With SevenNet-l3i5 (machine-learned potential), we obtain for rock salt titanium(III) nitride (-2% uniaxial strain along [111]) a V/N of 9.5 Å³/atom. In the lab, unstrained TiN (Fm-3m) shows a volume of 9.51 Å³/atom (diffraction).
With GLLB-SC, we obtain for hexagonal zinc telluride (P63mc) a theoretical direct band gap of 2.126 eV. As measured, ZnTe (P63mc) has a band gap of 2.3 eV (nanostructure, micro-photoluminescence of single nanowires at room temperature).
With PBEsol, we obtain for alpha-elemental tin a near-Fermi-level density of states (DOS, window half-width ≈ 0.2 eV) of 0.068 states/eV per atom, a shear modulus (VRH average) of 21.77 GPa, a Young's modulus (Voigt–Reuss–Hill average) of 55.72 GPa, a C11 of 62.62 GPa, a C12 of 31.97 GPa and a C44 of 27.54 GPa. Experimentally, it has a C11 of 69 GPa (semiconducting form), a C12 of 29 GPa (diamond) and a C44 of 36.2 GPa (inelastic neutron scattering). Experimentally, Sn (I41/amd) has a shear modulus of 20.8 GPa and a Young's modulus of 50 GPa.
With PBEsol, we obtain for A15 Mo3Ge a speed of sound (longitudinal, polycrystalline) of 6.524 km/s, a transverse acoustic velocity vT in polycrystalline form of 3.581 km/s and an elastic Debye temperature θD of 484.8 K. As measured, Mo3Ge (Pm-3n) has a Debye temperature of 510 K (polycrystal, calorimetric, low-temperature specific heat).
With PBEsol, we obtain for tetragonal platinous sulfide (at 7.5 GPa) (remark: doubtful) a linear thermal expansion coefficient perpendicular to the c axis at 300 K of 0.521 10⁻⁶/K.
With r2SCAN, we obtain for tetragonal BaO2 (I4/mmm) (at 10 GPa) an orientationally averaged effective hole mass (harmonic average) of 2.909 m_e.
Calculations on WMoGe2Si2 (P4/mmm) with MACE-MPA-0 (machine-learned potential) yield a lowest optical phonon frequency at Γ (imaginary shown as negative) of 106.8 1/cm.
With PET-MAD-S 1.6 (machine-learned potential), we obtain for B1 cadmium monoxide (+1.6% uniaxial strain along [111]) a V/N of 13.1 Å³/atom. Experiment gives unstrained CdO (Fm-3m) a volume of 12.95 Å³/atom (diffraction).